Calculations on the neutral oxygen vacancy (next to 2 Ti) in macedonite (lead(II) titanate) (30-atom cell) with PBEsol yield an average nearest-neighbor outward relaxation at the defect site of 0.122 Å and a largest displacement magnitude among host-lattice atoms of 0.166 Å. Calculations on the Ga2AlAs2Sb (100) surface (space group Pmn21) (8.2 Å film) with LDA yield an IP of 5.02 eV. Calculations on Se substituting for I (3-fold site) in orthorhombic BaI2 (space group Pnma) (12.5% Se) with r2SCAN+D3(BJ) yield a calculated largest spacing between adjacent energy levels near the Fermi level of 2.142 eV and a calculated HOMO-LUMO gap of 1.047 eV. With PBE, we obtain for the ordered W0.5Mo0.5 (010) surface (space group Cmmm) (6.7 Å film) a mean NN distance of 2.687 Å, a film thickness measured between the outermost atomic centers of 4.340 Å and a shortest nearest-neighbor distance of 2.686 Å. With PBE, we obtain for the neutral aluminum vacancy (site 2 of 4) in GaAl2N3 (space group P3m1) (48-atom cell) a calculated largest spacing between adjacent energy levels near the Fermi level of 1.534 eV and a calculated HOMO-LUMO gap of 0.085 eV. When GaAl2N3 (alloy, P63mc) is measured, the band gap is 4.87 eV (film, optical transmittance and reflectance). Calculations on the CV2 (10-10) surface (space group P-3m1) (7.5 Å film) with PBE yield a D(E) averaged from about 0.2 eV below to about 0.2 eV above EF of 1.011 states/eV per atom. With LDA, we obtain for the Ti2NCl (11-20) surface (space group P-6m2) (7.5 Å film) a D(E) averaged from about 0.2 eV below to about 0.2 eV above EF of 0.802 states/eV per atom. Calculations on a neutral gallium interstitial in ordered GaAs0.5Sb0.5 (space group P3m1) (36-atom cell, from the pure elements) with AM05 (remark: doubtful: it includes the strain energy of another functional's geometry) yield a ΔEf of 1.40 eV. With PBE, we obtain for the layered hexagonal aluminium nitride (10-10) surface (11.4 Å film) a γ_surf of 1.86 J/m^2. Calculations on the bismuth oxyselenide (101) surface (space group I4/mmm) (11.2 Å film) with GLLB-SC yield a calculated Eg^dir of 2.967 eV. With PBE, we obtain for aluminum on the germanium site (site 1 of 2) in ordered Hf0.5Ti0.5GeO4 (space group I-4m2) (1 in 4) a total spin moment per cell of 0.999 μ_B and a highest spin magnetic moment among all atomic sites of 0.129 μ_B. With PBE, we obtain for Mg2Cd (space group Cmcm) (remark: doubtful) a D(E) averaged from about 0.4 eV below to about 0.4 eV above EF of 0.307 states/eV per atom. Calculations on a sheet of ordered InTe0.5Se0.5 (space group R3m) (1 layer) with LDA yield a formation energy of -0.35 eV/atom. Calculations on the ordered Ge0.5Sn0.5O2 (100) surface (space group Cmmm) (9.8 Å film) with PBEsol yield an electron affinity (EA) of 7.26 eV. Calculations on the (001) facet of titanium(IV) oxide(B) (12.5 Å film) with r2SCAN+rVV10 yield an electron affinity (EA) of 4.26 eV. In the lab, TiO2 (rutile, P42/mnm) shows an electron affinity of 3.9 eV (approximate). With PET-MAD-S 1.6 (machine-learned potential), we obtain for ordered InSb0.1P0.3As0.6 (space group P1) a longitudinal wave velocity of the polycrystalline aggregate of 4.116 km/s, a polycrystalline shear wave velocity of 2.180 km/s and a Debye temperature derived from elastic moduli of 238.5 K. Calculations on the MnP-type tungsten monophosphide (001) surface (space group Pnma) (12.5 Å film) with PBE yield a D(E) averaged from about 0.2 eV below to about 0.2 eV above EF of 0.493 states/eV per atom. With MEAM (force field), we obtain for the (100) surface of Co6Pd (space group C2/m) (7.8 Å film) a γ_surf of 2.33 J/m^2. Calculations on the orthorhombic barium dichloride (001) surface (space group Pnma) (9.4 Å film) with HSE06@PBE yield an electron affinity (EA) of 1.28 eV. Calculations on La5YTa2O14 (space group C2/m) with HSE06@PBE yield a calculated band-gap energy of 5.25 eV. Calculations on the (010) surface of BeCd2SSe2 (space group Imm2) (6.1 Å film) with PBE yield a calculated band-gap energy of 1.35 eV. Calculations on a sheet of gamma-indium(II) selenide (1 layer) with MACE-MPA-0+D3(BJ) (machine-learned potential) yield a formation energy of -0.44 eV/atom. Calculations on MgF2 (space group Pa-3) with r²SCAN yield a lattice constant a of 4.918 Å, a density ρ of 3.479 g/cm^3, a mean NN distance of 2.009 Å and a shortest nearest-neighbor distance of 2.009 Å. Experiment gives MgF2 (sellaite, P42/mnm) a density of 3.1 g/cm³. With r2SCAN+rVV10, we obtain for a neutral Sn vacancy (site 1 of 2) in Cu5NiSn2 (space group Pmm2) (32-atom cell, from the pure elements) (remark: doubtful: it includes the strain energy of another functional's geometry) a ΔEf of 2.40 eV.